compound & symmetry & system & theory & mean atomic volume [Å3/atom] & experiment \\
\hline
Rb2LiIrBr6 & P-3m1 & - & rev-vdW-DF2 & 29.8 & - \\
Ir5 Ta3 & Amm2, #38 & - & GGA-PBEsol & 15.2 & - \\
Au1 Mg3 Pt2 & P4/mmm, #123 & -1.5% biaxial strain in the (110) plane & r²SCAN & 15.8 & - \\
Cl1 O3 Sc1 Sr2 & P4/nmm, #129 & - & r²SCAN & 16.8 & - \\
As2 C1 Rb2 & C2/m, #12 & - & r²SCAN & 35.4 & - \\
BeZnSe2 & P-4m2 & +1% uniaxial strain along [001] & GGA-PBEsol & 19.6 & - \\
Cd2 Hg1 Mg1 Se4 & I-42m, #121 & - & GGA-PBEsol & 27.8 & - \\
CuAu-ordered CuAlSe2 & P-4m2, #115 & +0.8% uniaxial strain along [110] & PET-MAD-S 1.6+D3(BJ) (machine-learned potential) & 21.2 & unstrained CuAlSe2 (I-42d): volume 21.54 Å³/atom (diffraction) \\
Al2 In4 P1 Sb5 & P3m1, #156 & - & PET-OMat-S (machine-learned potential) & 32.6 & - \\
Ge3 Sb2 Se1 Te5 & R3m, #160 & - & DFT-LDA & 27.4 & - \\
Ni5 Ti1 & Cmmm, #65 & - & SOGGA & 10.9 & - \\
MnP-type VS & - & - & optB86b-vdW & 13.4 & volume 14.11 Å³/atom (diffraction) \\
Ni2 Sc2 Si1 & Immm, #71 & -0.75% biaxial strain in the (001) plane & r²SCAN & 15.2 & - \\
2H-WTe2 & P6_3/mmc, #194 & - & r²SCAN+rVV10+SOC & 25.7 & - \\
As1 Au1 H1 La1 & P3m1, #156 & - & PET-MAD-S 1.6 (machine-learned potential) & 18.7 & - \\
Ag1 Ba2 Cu1 Ge6 & Amm2, #38 & - & rev-vdW-DF2 & 23.2 & - \\